Simulation summary

| formula | space group | method | result | expt. |
|---|---|---|---|---|
| Bi12SiO20 | I23 | DFT (r2SCAN) | shear modulus G 29.0 GPa; Young's modulus 73.6 GPa; Poisson coefficient 0.27; ρ 8.68 g/cc; modulus of hydrostatic compression 53.1 GPa; universal elastic anisotropy (A_U) 0.01 | shear modulus = 33 GPa, Young's modulus = 84 GPa, Poisson's ratio = 0.28, density = 9.2 g/cm³ (sillenite), bulk modulus = 63 GPa (powder, synchrotron X-ray diffraction under pressure) |
| La3MgPt | C2/m, No. 12 | DFT (r2SCAN) | ρλ figure of merit along the worst transport axis 28.3 ×10⁻¹⁶ Ω m² | - |
| Bi2CoFeO6 | P4mm, No. 99 | DFT (r2SCAN) | Neel temperature 434 K; magnetic ordering temperature in the mean-field approximation 749 K; paramagnetic Curie temperature θ_p -784 K; magnon bandwidth W 109 meV; highest magnon speed 33 km/s; minimum spin-wave velocity 16 km/s | - |
| CsInF4 | Pbcm, No. 57 | DFT (r2SCAN) | formation energy relative to the convex hull 0.0 meV/atom; cohesion energy 4.04 eV atom⁻¹; ρ 4.80 g/cc | - |